DFT results

Q: What does r2SCAN+rVV10 give for monoclinic N₃TiZr₂ (space group #11) (remark: doubtful: it includes the strain energy of another functional's geometry)?
A: The energy of formation is -2.01 eV/atom.

Q: What does SCAN give for AlB2-type titanium diboride (remark: doubtful: it includes the strain energy of another functional's geometry)?
A: The energy of formation is -1.09 eV/atom.
Experimentally, TiB2 (P6/mmm) has a formation enthalpy of -323.84 kJ/mol (AlB2 type, 298 K).

Q: What does DFT-PBE give for Ta2TiCN2 (space group Cm)?
A: The energy of formation is -0.92 eV/atom.

Q: What does MACE-MPA-0 (machine-learned potential) give for rhombohedral Al₄Mo₂NiRh (space group #166)?
A: The energy of formation is -0.32 eV/atom.

Q: What does SevenNet-l3i5 (machine-learned potential) give for hexagonal Co₄GeIn (space group #187)?
A: The energy of formation is 0.09 eV/atom.

Q: What does DFT-PBEsol give for cubic platinum silicide (PtSi) (space group #221)?
A: The energy of formation is -0.29 eV/atom.
In experiments on PtSi (Pnma), the formation enthalpy is -120 kJ/mol (298.15 K).

Q: What does DFT (r2SCAN) give for Bi4P (space group I4/mmm) (remark: doubtful: it includes the strain energy of another functional's geometry)?
A: The energy of formation is 0.35 eV/atom.

Task: estimate the PET-OMat-S (machine-learned potential) result for monoclinic AgAu₂InSn₄ (space group #10).
Answer: energy of formation -0.06 eV/atom

Task: estimate the PET-OMat-S+D3(BJ) (machine-learned potential) result for Al3P2As (space group Pmm2).
Answer: energy of formation -0.52 eV/atom

Task: estimate the DFT (r2SCAN) result for rhombohedral GaInO₃ (space group #155).
Answer: energy of formation -1.91 eV/atom

Q: What does DFT-PBE give for monoclinic Au₃F₆Li₂ (space group #12)?
A: The energy of formation is -1.32 eV/atom.

Task: estimate the PBE+D3(BJ) result for trigonal Mo₂SSeTe₂ (space group #156).
Answer: energy of formation -0.51 eV/atom

Q: What does DFT-PBE give for monoclinic Ge₃Si₅Ti₈ (space group #8)?
A: The energy of formation is -0.56 eV/atom.

Q: What does WC give for Hf3N2O3 (space group Cmc21)?
A: The energy of formation is -2.95 eV/atom.

Task: estimate the DFT-PBE result for trigonal S₆Se₂VW₃ (space group #156) (remark: doubtful: it includes the strain energy of another functional's geometry).
Answer: energy of formation -0.78 eV/atom

Task: estimate the WC result for IrNi3Si4 (space group Cc) (remark: doubtful: it includes the strain energy of another functional's geometry).
Answer: energy of formation -0.61 eV/atom

Q: What does AM05 give for rhombohedral CuLiO₆Os₂ (space group #155)?
A: The energy of formation is -1.09 eV/atom.

Task: estimate the LAK result for Pb2MgMoO6 (space group I4/m) (remark: doubtful: it includes the strain energy of another functional's geometry).
Answer: energy of formation -2.09 eV/atom

Q: What does DFT (r2SCAN) give for orthorhombic O₉Pb₃SnTi₂ (space group #65) (remark: doubtful: it includes the strain energy of another functional's geometry)?
A: The energy of formation is -2.27 eV/atom.

Task: estimate the DFT-PBEsol result for tetragonal PbSe₅Zn₄ (space group #139).
Answer: energy of formation -0.35 eV/atom

Task: estimate the DFT-PBEsol result for a sheet of Tl3Ga3S2Se4.
Answer: energy of formation -0.37 eV/atom

Task: estimate the DFT-PBE result for rhombohedral zinc germanium nitride (ZnGeN₂) (space group #160) (remark: doubtful: it includes the strain energy of another functional's geometry).
Answer: energy of formation 0.01 eV/atom

Task: estimate the DFT-PBE result for tetragonal CuO₂Zn (space group #123).
Answer: energy of formation -0.63 eV/atom

Task: estimate the DFT-PBEsol result for trigonal Cu₃MgO₄ (space group #156).
Answer: energy of formation -1.01 eV/atom